Simulation summary

[DFT (r2SCAN)] U3O8(OH)2 (space group P-1): average volume per atom = 14.4 Å³ per atom; vs experiment: volume = 14.16 Å³/atom (diffraction)
[DFT (r2SCAN)] calcite-type GaBO3 (space group R-3c): average volume per atom = 8.6 Å³ per atom; vs experiment: volume = 8.53 Å³/atom (100 K, diffraction)
[DFT (r2SCAN)] MnThSe3 (space group Cmcm): average volume per atom = 24.1 Å³ per atom; vs experiment: volume = 23.95 Å³/atom (diffraction)
[r²SCAN+U] MnH2P2O7 (space group C2/c): average volume per atom = 10.8 Å³ per atom
[r²SCAN+rVV10] Cs4SiTe4 (space group P-43n): average volume per atom = 47.5 Å³ per atom; vs experiment: volume = 47.64 Å³/atom (293 K, diffraction)
[r²SCAN+rVV10] CsSn2Cl5 (space group I4/mcm): average volume per atom = 30.0 Å³ per atom; vs experiment: volume = 30.91 Å³/atom (diffraction)
[r²SCAN+rVV10] MgSnAsP (space group Cc): average volume per atom = 26.0 Å³ per atom
[r²SCAN+rVV10] SrYAgTe2Se (space group Cmcm): average volume per atom = 28.5 Å³ per atom
[r²SCAN+U] K2Co(H2P2O7)2·2H2O (space group P-1): average volume per atom = 11.5 Å³ per atom; vs experiment: volume = 11.66 Å³/atom (292 K, diffraction)
[DFT (r2SCAN)] β-WP2: average volume per atom = 14.8 Å³ per atom; vs experiment: volume = 14.64 Å³/atom (diffraction)
[r²SCAN+rVV10] SrGa2Se4 (space group Cccm): average volume per atom = 26.5 Å³ per atom
[r²SCAN+U] FeNbF6 (space group P-1): average volume per atom = 14.3 Å³ per atom; vs experiment: volume = 14.52 Å³/atom (diffraction)
[DFT (r2SCAN)] LuCuAs2 (space group P4/nmm): average volume per atom = 17.9 Å³ per atom
[DFT (r2SCAN)] NpCuPO (space group P4/nmm): average volume per atom = 14.8 Å³ per atom; vs experiment: volume = 14.57 Å³/atom (100 K, diffraction)
[DFT (r2SCAN)] Na2BeGeO4 (space group P21/c): average volume per atom = 11.4 Å³ per atom
[DFT (r2SCAN)] Cd2P3Cl (space group C2/c): average volume per atom = 22.6 Å³ per atom; vs experiment: Cd2P3Cl (Cc): volume = 22.13 Å³/atom (diffraction)